Simulation summary

Zn2Cd2SSe2Te (space group Amm2) by optB86b-vdW => calculated E_gap 0.3 eV
MoAu7 (space group #187) by PBEsol => elastic modulus C33 287.6 GPa, elastic modulus C44 41.33 GPa, ν (Hill average) 0.401, isotropic aggregate V_P 3.615 km/s, transverse sound velocity v_t of the polycrystalline aggregate 1.470 km/s, Θ_D (elastic) 193.4 K
PbBeZn2Se4 (space group P3m1) by MACE-MPA-0 (machine-learned potential) => atomic volume 25 Å^3/atom
ScTiHfN (space group #164) by HSE06 => lowest zone-centre optic mode frequency (negative when imaginary) 33.13 cm⁻¹
KCN (space group Cc), at 1 GPa by PBEsol => atomic volume 21 Å^3/atom
cotunnite HfO2, biaxially strained by -1.5% in the (001) plane by r2SCAN => a 5.436 Å, unit-cell edge length b 3.250 Å, c lattice constant 6.519 Å, crystal density 12.14 g/cc, average nearest-neighbour interatomic distance 2.132 Å, shortest Hf–neighbor distance in the first coordination shell 2.112 Å [measured: unstrained HfO2 (phase not stated): density 10.1 g/cm³]
MnAg3Zn4 (space group #123) by MACE-MPA-0 (machine-learned potential) (remark: without LO-TO splitting) => maximum zone-center phonon frequency (no LO-TO splitting) 203 cm⁻¹
In3Ga4SbAs6 (space group #160) by PBEsol => atomic volume 26 Å^3/atom
Si3Ge5 (space group #160), biaxially strained by +1.5% in the (0001) plane by GFN1-xTB (tight binding) => calculated E_gap 0.2 eV
K2TeCl4I2 (space group I4/mmm) by LAK => enthalpy of formation -1.3 eV per atom
NbRu3O8 (space group C2/m), at 10 GPa by AM05 => atomic volume 10 Å^3/atom
SnPt2SSe5 (space group #8) by r2SCAN+D3(BJ) => mean Sn-site bond distance (CN = 6) 2.655 Å
molysite (FeCl3) (space group R-3) by TASK (remark: not the ground state) => net spin moment 1.2 μB per atom
Mn3Rh (space group #115), +5.4% [001]/[110] shear strain by TASK => DOS within ~0.4 eV of E_F 0.481 states/eV per atom, highest spin magnetic moment among all atomic sites 3.750 μB [measured: unstrained Mn3Rh (cubic, Pm-3m): ordered moment 3.5 μB (for Mn, 4.2 K)]
CuO (space group #64), +1.5% [010]/[100] shear strain by r2SCAN+rVV10 => calculated E_gap 0.0 eV
C16H8Br2P2O2 (space group P21/c) by r2SCAN+rVV10 (remark: doubtful: the cells may differ in a second way, such as a distortion that only some of them made, so their differences needn't come from the stated change) => atomic volume 11 Å^3/atom
Ca2Lu2O5 (space group #123) by HSE06 => calculated minimum direct band gap 3.329 eV, hole conductivity effective mass (directional harmonic mean) 1.323 m0
MgB2GeO6 (space group #148), +1.5% [1-100]/[0001] shear strain by GW (G0W0@r2SCAN) => calculated E_gap 7.6 eV
MnFe2Cd (space group #123) by PET-OMat-S (machine-learned potential) => lowest zone-centre optic mode frequency (negative when imaginary) 95.11 cm⁻¹
CuCd2GaS4 (space group I-42m), -1.5% uniaxial strain along [001], other dimensions held by PBEsol => hole conductivity effective mass (directional harmonic mean) 0.412 m0, strain energy 1.686 meV/atom, uniaxial stress (tension positive) -1.498 GPa
Ga3B2P2Sb3 (space group #119) by rMS-RPBEl (remark: doubtful: it includes the strain energy of another functional's geometry) => enthalpy of formation 0.1 eV per atom
Nb2AsP (space group #8) by r2SCAN => a 12.11 Å, unit-cell edge length b 3.401 Å, c lattice constant 10.17 Å, crystal density 7.235 g/cc, average nearest-neighbour interatomic distance 2.561 Å, angle β between the conventional lattice vectors a and c 106.3 degrees
PbMgSSe (space group #10) by PET-OMAD-S (machine-learned potential) => lowest zone-centre optic mode frequency (negative when imaginary) -69.34 cm⁻¹
Hf3ZrRu4 (space group #69) by PET-OMAD-S (machine-learned potential) => bulk modulus K 193 GPa
UGa2 (space group #191) by PET-OMat-S (machine-learned potential) (remark: doubtful: the cell's symmetry or starting geometry may have kept it from a lower structure) => lowest zone-centre optic mode frequency (negative when imaginary) 111.1 cm⁻¹
Cs3Cl2Br (space group #187) by PET-OMat-S (machine-learned potential) => Hill shear modulus 4.49 GPa, Hill-averaged Young's modulus 11.89 GPa, elastic modulus C11 15.44 GPa, elastic modulus C12 9.34 GPa, elastic modulus C13 7.47 GPa, elastic modulus C33 23.64 GPa
Se (space group C2221) by evGW0@r2SCAN => calculated minimum direct band gap 2.216 eV [measured: Se (P3221): smallest direct gap 1.95 eV (at an unstated temperature)]
Pb4S3Te (space group #38) by r2SCAN => enthalpy of formation -0.6 eV per atom
Nb2MoSe4Te2 (space group P3m1), -1.5% uniaxial strain along [1-100], other dimensions held by OFR2 => calculated E_gap 0.0 eV
VS (space group Pnma) by PBEsol => atomic volume 13 Å^3/atom [measured: volume 14.11 Å³/atom (diffraction)]
VSnSe3Te (space group #8), constrained to the VPtSe3Te lattice by r2SCAN+D3(BJ) => average nearest-neighbour interatomic distance 2.565 Å, mean Sn-site bond distance (CN = 6) 2.703 Å
Zr6NiGa2 (space group #189) by GAM => DOS within ~0.2 eV of E_F 1.142 states/eV per atom